Mg4GeSiO8 (P3m1, trigonal), [0001] axis strained uniaxially by -1.6%
functional: r2SCAN
hole mass (harmonic mean over directions): 3.575 m_e
energy relative to the unstrained cell: 2.908 meV/atom
uniaxial stress, positive in tension: -5.185 GPa

Li2Al2SiGe3O12 (P1, triclinic), [100] axis strained uniaxially by +0.8%
functional: PBE+D3(BJ)
computed band gap: 3.62 eV

Sn7Si (P3m1), +0.75% biaxial strain in the (10-10) plane
functional: PBE
computed band gap: 0.00 eV

rock-salt ZnO (Fm-3m, cubic), input structure in space group C2/c
functional: AM05
volume: 9.8 Å³/atom
experiment: ZnO (P63mc): volume 11.90 Å³/atom (293 K, diffraction)

CuBi (Fm-3m)
functional: r2SCAN
volume: 21.7 Å³/atom

yavapaiite-type BaGeP2O8 (C2/m, monoclinic), [100] axis strained uniaxially by -2%
functional: PBEsol
remark: doubtful
hole mass (harmonic mean over directions): 2.101 m_e

pre-perovskite PbTiO3 (I4/m), +1% biaxial strain in the (110) plane
functional: PBEsol
mean electron effective mass: 1.01 m_e

Ni2GeSi (P21/m)
functional: PBE
density of states within about 0.2 eV of the Fermi level: 0.314 states/eV per atom

MnSbSe2I (C2/m, monoclinic), biaxial ε∥ = +3%, (001) plane
functional: PBE
volume: 29.1 Å³/atom
experiment: unstrained MnSbSe2I (C2/m): volume 27.15 Å³/atom (153 K, diffraction)

NaLiNb2O6 (R3, rhombohedral)
functional: PBE
hole mass (harmonic mean over directions): 2.546 m_e

GeHf2N4 (R3m, rhombohedral)
functional: PBEsol
volume: 12.1 Å³/atom

GeSiCSn (Pmn2_1, orthorhombic), [001] axis strained uniaxially by -2%
functional: MACE-MPA-0 (machine-learned potential)
energy relative to the unstrained cell: 1.613 meV/atom
uniaxial stress, positive in tension: -1.349 GPa

FeRh3AsP2 (Pnma)
functional: PBE
formation energy: -0.52 eV/atom

Nb3TiC3Si (P3m1)
functional: MACE-MPA-0 (machine-learned potential)
shear modulus (Hill average): 119.8 GPa
Young's modulus (Hill average): 305.0 GPa
elastic constant C11: 391.9 GPa
elastic constant C12: 150.9 GPa
elastic constant C13: 161.6 GPa
elastic constant C33: 298.1 GPa

Co2VSi (Fm-3m)
functional: PBEsol
net magnetic moment: 0.70 μB/atom

W2Se3S (Cm, monoclinic), biaxial ε∥ = +1.6%, (001) plane
functional: r2SCAN+rVV10
computed band gap: 0.95 eV

NaLiCrO4 (Cmcm, orthorhombic), +4.5% shear deformation between [001] and [100]
functional: PBEsol
mean electron effective mass: 5.55 m_e

In2PAs (P-4m2, tetragonal), [001] axis strained uniaxially by +1.5%
functional: PBEsol
volume: 26.9 Å³/atom

Mg2HgZnO4 (P4mm, tetragonal)
functional: WC
computed band gap: 0.00 eV

HfZrO4 (Pmmn, orthorhombic)
functional: r2SCAN
volume: 11.1 Å³/atom

HfZrTi2O8 (C222, orthorhombic), (001) plane strained biaxially by +4.5%, remaining dimensions unchanged
functional: PBE
remark: doubtful
mean electron effective mass: 0.97 m_e

MgCd4Zn3O8 (Pm, monoclinic), uniaxially strained by +2.4% along [001], zero transverse strain
functional: PBEsol
computed band gap: 0.19 eV

SrHfO3 (Amm2, orthorhombic)
functional: PBEsol
remark: doubtful
volume: 13.7 Å³/atom

Ga6Te3Se2S, ultrathin sheet, strained +3% along both in-plane axes
functional: r2SCAN+D3(BJ)
computed band gap: 1.49 eV